Computed values

As measured, VCl3 (R-3) has a formation enthalpy of -580.8 kJ/mol (298 K, standard value quoted from the CRC Handbook). MS2 predicts that VCl3 (C2/m) (remark: doubtful: it includes the strain energy of another functional's geometry) has a formation energy of -1.5 eV/atom.